Simulation summary

Li5InSe4 in P21/m by r²SCAN+rVV10 → cell volume per atom 20.2 Å³ per atom
Ag4P2S7 in C2/c by r²SCAN → cell volume per atom 21.4 Å³ per atom [observed: volume 21.02 Å³/atom (diffraction)]
HoMnAl in Imma by r²SCAN → cell volume per atom 19.6 Å³ per atom
CaPtZn in Pnma by r²SCAN+rVV10 → cell volume per atom 19.4 Å³ per atom
SiSe in P21/c by r²SCAN → cell volume per atom 25.7 Å³ per atom
ZrFe3 in P63/mmc by r²SCAN → cell volume per atom 14.4 Å³ per atom
V3SeCl7 in P63mc by r²SCAN → cell volume per atom 23.3 Å³ per atom
C4SiV6 in Cmcm by r²SCAN → cell volume per atom 10.2 Å³ per atom
Co3In2O8 in C2/m by PBEsol → cell volume per atom 10.4 Å³ per atom
Cu8V7ReO32 in Cm by r²SCAN+U+rVV10 → cell volume per atom 10.8 Å³ per atom
Cu3La3Zn in Cmcm by r²SCAN → cell volume per atom 22.6 Å³ per atom
Cu2GeS2Te2Zn in C2 by HSE06+D3 → cell volume per atom 21.8 Å³ per atom